Calculated properties

r2SCAN meta-GGA predicts that cubic potassium tantalum oxide (lattice parameters and atomic positions from r2SCAN+rVV10) has an ion-clamped dielectric constant of 4.90. Measurements on it find an electronic permittivity of 4.592.
r2SCAN0 gives K2FeGe3Se8 in P21 a unit-cell parameter a of 7.489 Å, a b of 12.725 Å, a c-axis lattice parameter of 17.719 Å and a β of 97.79 degrees.
DFT (PBEsol) predicts that half-Heusler HfCoSb has a B0 of 156 GPa.
DFT (PBEsol) gives orthoferrite YbFeO3 in Pnma an average volume per atom of 10.2 Å^3/atom. Experiment gives it a volume of 11.01 Å³/atom (diffraction).
revPBE gives titanium monoboride in Pnma a total magnetic moment per atom of 0.00 μB per atom.
LAK predicts that monoclinic copper germanium sulfide has a C33 of 140 GPa, a C44 of 33.3 GPa and a C66 of 42.5 GPa.
SCAN predicts that CeB6 in Pm-3m has an average volume per atom of 10.0 Å^3/atom. When CeB6 (Pm-3m) is measured, the volume is 10.16 Å³/atom (338 K, diffraction).
r2SCAN meta-GGA gives monoclinic tungstic oxide in P21/c an average volume per atom of 13.5 Å^3/atom. In the lab, it shows a volume of 13.22 Å³/atom (diffraction).